Computed values

PBEsol+D3(BJ) predicts that orthorhombic BaSrAu₃ (space group Amm2) has a calculated Eg of 0.0 eV. DFT-LDA predicts that alpha-cristobalite AlPO₄ has a calculated Eg of 5.6 eV. Measurements on AlPO4 (phase not stated) find an optical gap of 8.1 eV. HISS+SOC predicts that triclinic C₄H₁₂F₄O₂S₂Sn₂ (space group P-1) (under 3 GPa) has a calculated Eg of 5.4 eV. HSE06 hybrid DFT gives monoclinic La₂TaNbO₈ (space group P2) (under +0.75% shear between [100] and [010]) a calculated Eg of 5.1 eV. GGA-PBEsol gives tetragonal CoNb₆ (space group I4/mmm) (uniaxial strain ∥ [001]: +1.5%, transverse dimensions constant) a calculated Eg of 0.0 eV. HSE06 hybrid DFT predicts that hexagonal Hf₂Se (space group P6₃/mmc) has a calculated Eg of 0.0 eV. HSE06 hybrid DFT gives NbZn2Tl (space group P4/mmm) a calculated Eg of 0.0 eV. HSE06 hybrid DFT gives trigonal RuCu₂Al₃ (space group P-3m1) a calculated Eg of 0.0 eV. GGA-PBEsol predicts that anatase-type ZrO₂ (space group I4₁/amd) has a calculated Eg of 3.9 eV. Experimentally, ZrO2 (phase not stated) has a band gap of 5.8 eV (indirect). HSE06 hybrid DFT gives trigonal CaInAlF₆ (space group P312) a calculated Eg of 5.1 eV. HSE06 hybrid DFT gives monoclinic Ca₂Ti₂SnO₈ (space group C2/m) (-3% [001] uniaxial strain) a calculated Eg of 4.8 eV. HSE06 hybrid DFT predicts that BaCa2Zn11 (space group Immm) (+3.38% shear strain between [001] and [100]) has a calculated Eg of 0.0 eV. r2SCAN meta-GGA predicts that Ag3AsS4 (space group Pmn21) (at 1.5 GPa) has a calculated Eg of 1.0 eV. GGA-PBEsol gives VCoGe2 (space group P4/nmm) (+0.5% biaxial strain in the (001) plane) a calculated Eg of 0.0 eV. r²SCAN+rVV10 predicts that orthorhombic ordered VS₀.₅Se₁.₅ (space group Pmn2₁) has a calculated Eg of 0.0 eV. PBEsol+DMFT gives Mn2Pb3Se3Te2 (space group R-3m) a calculated Eg of 0.5 eV. r2SCAN meta-GGA predicts that tetragonal MgZr₄N₅ (space group I4/m) has a calculated Eg of 0.0 eV. HSE06 hybrid DFT gives RhCo4Ga5 (space group P4/mmm) (-1% uniaxial strain along [001]) a calculated Eg of 0.0 eV. DFT-LDA gives monoclinic ordered Si₁.₅Ge₀.₅C (space group Cm) ((001) biaxial strain, ε = -1.5%) a calculated Eg of 0.0 eV. HSE06 hybrid DFT gives RbGeBiI6 (space group P312) a calculated Eg of 3.1 eV. HSE06 hybrid DFT gives Co3N (space group P6322) (-1.5% biaxial strain in the (11-20) plane, other dimensions held) a calculated Eg of 0.0 eV. DFT-LDA gives orthorhombic SrHgGeSe₄ (space group Ama2) (under 1 GPa) a calculated Eg of 1.0 eV. In the lab, SrHgGeSe4 (Ama2) at ambient pressure shows a band gap of 2.42 eV (powder). PBEsol+SOC predicts that rhombohedral BaMoH₆ (space group R-3m) has a calculated Eg of 0.0 eV. DD-PBE0 predicts that orthorhombic ordered Ba₀.₂₅Ca₀.₇₅S (space group Cmmm) (at the lattice parameters of SrCa₃S₄) has a calculated Eg of 3.3 eV. r²SCAN-L predicts that trigonal Hf₆CN₂ (space group P-31m) has a calculated Eg of 0.0 eV. r²SCANh gives monoclinic AgAuCl₄ (space group C2/m) a calculated Eg of 1.6 eV. HSE06 hybrid DFT predicts that tetragonal WPd₆Ga (space group P4/mmm) ((100) biaxial strain, ε = +2%) has a calculated Eg of 0.0 eV. HSE06 hybrid DFT predicts that orthorhombic Pb₂SnHf₃O₉ (space group Cmmm) (at the lattice parameters of Pb₂SnTi₃O₉) has a calculated Eg of 3.0 eV. GW (G0W0@PBE) predicts that cubic BaTiO₃ (under +4.5% shear between [001] and [110]) has a calculated Eg of 2.9 eV. When unstrained BaTiO3 (Pm-3m) is measured, the band gap is 3.41 eV (thermal gap from high-temperature equilibrium conductivity (above 600 C), conductivity minimum vs PO2). HSE12s predicts that cubic Ti₃Sn (space group Pm-3m) ((001) biaxial strain, ε = -1.6%) has a calculated Eg of 0.0 eV. mBEEF gives orthorhombic CaSnBi₂O₈ (space group Imm2) a calculated Eg of 0.0 eV. r2SCAN meta-GGA gives CoNi3Fe2 (space group P3m1) a calculated Eg of 0.0 eV.